{"formula": "monoclinic lanthanum ruthenium silicide LaRuSi2", "sg": "P2_1/m, no. 11", "case": "barium-on-lanthanum substitution (Ba_{La}), sublattice concentration 1/8", "xc": "DFT-HSE06", "substitution energy E_sub [eV]": 2.0}
{"formula": "hexagonal lanthanum zinc nitride LaZn3N3", "sg": "P6_3/mmc, no. 194", "case": "aluminum-on-zinc substitution (Al_{Zn}) (4-fold site), sublattice concentration 1/18", "xc": "DFT-PBEsol", "substitution energy E_sub [eV]": -1.5}
{"formula": "CsCl-type ZnZr", "case": "neutral interstitial oxygen (O_{i}), supercell size: 32 atoms, chemical potential limit: Zr-rich", "xc": "DFT-PBEsol", "formation enthalpy [eV]": -3.7}
{"formula": "Zr5Al4", "sg": "P63/mcm", "case": "Sn substituting for Al (13-fold site), 1 in 16", "xc": "DFT-PBEsol", "electronic density of states near the Fermi level (within about 0.4 eV) [states/eV per atom]": 0.862}
{"formula": "YAgSe2", "sg": "P-3m1", "case": "(10-10) surface, 13.9 Å film", "xc": "DFT-HSE06", "specific surface energy [J m-2]": 0.6}
{"formula": "monoclinic PtTa2S4Se2", "sg": "C2/m, no. 12", "case": "two-dimensional structure, 1L", "xc": "r²SCAN+SOC", "vacuum work function [eV]": 5.3}
{"formula": "cubic Yb-Pb compound YbPb3", "sg": "Pm-3m, no. 221", "case": "(111) surface, 5.6 Å thick film", "xc": "BLYP", "remark": "doubtful", "electronic density of states near the Fermi level (within about 0.2 eV) [states/eV per atom]": 0.628}
{"formula": "monoclinic V5S8 (pentavanadium octasulfide)", "sg": "C2/m, no. 12", "experiment": "ordered moment = 1.5 μB (for V, neutron diffraction)", "xc": "DFT (LDA)", "electronic density of states near the Fermi level (within about 0.4 eV) [states/eV per atom]": 0.674, "spin polarization near the Fermi level [%]": 18.04, "maximum local spin moment [μB]": 1.415}
{"formula": "cubic Fe7InCN", "sg": "F-43m, no. 216", "xc": "DFT-r2SCAN", "electronic density of states near the Fermi level (within about 0.4 eV) [states/eV per atom]": 0.636, "spin polarization near the Fermi level [%]": -67.94, "Hill-averaged shear modulus GH [GPa]": 76.23, "aggregate Young's modulus Y (VRH) [GPa]": 200.8, "maximum local spin moment [μB]": 3.197, "mixing energy relative to Fe7InN2 and Fe7InC2 in the Fm-3m structure [meV per atom]": -8.392}
{"formula": "Ag2MnCr2S6", "sg": "C2/m", "xc": "PET-OMat-S (machine-learned potential)", "remark": "without LO-TO splitting", "ω_max(Γ) [1/cm]": 382}
{"formula": "trigonal platinum gold telluride Pt2AuTe3", "sg": "P-3m1, no. 164", "case": "(0001) surface, 5.1 Å thick film", "xc": "SOGGA", "vacuum work function [eV]": 4.9}
{"formula": "rhombohedral Sc-Rh-Pd-Zn compound Sc4Rh2PdZn", "sg": "R-3m, no. 166", "case": "tantalum-on-scandium substitution (Ta_{Sc}) (next to 1 Pd, 4 Rh and 3 Zn), sublattice concentration 1/16", "xc": "DFT-PBEsol", "substitution energy E_sub [eV]": 1.3}
{"formula": "tetragonal Co-Ni-Cu compound Co2NiCu2", "sg": "I4mm, no. 107", "case": "(110) surface, 3.5 Å thick film", "xc": "HISS", "remark": "doubtful: the cells may be in different spin or electronic states, so their differences needn't come from the stated change", "electronic density of states near the Fermi level (within about 0.2 eV) [states/eV per atom]": 0.199, "spin polarization near the Fermi level [%]": 21.33, "maximum local spin moment [μB]": 1.961}
{"formula": "cubic Ta-Sn compound TaSn", "sg": "P2_13, no. 198", "case": "(001) surface, 8.1 Å thick film", "xc": "SevenNet-0 (machine-learned potential)", "specific surface energy [J m-2]": 1.0}
{"formula": "trigonal InGaNAs", "sg": "P3m1, no. 156", "case": "(11-20) surface, 7.5 Å thick film", "xc": "WC", "remark": "doubtful: it includes the strain energy of another functional's geometry", "specific surface energy [J m-2]": 0.6}
{"formula": "Y4Ru6SiGe9", "sg": "P1", "case": "middle pair", "xc": "DFT-HSE06", "theoretical widest DOS gap near the Fermi level EF [eV]": 0.217, "theoretical energy of the lowest unoccupied state relative to the highest occupied state [eV]": 0.217}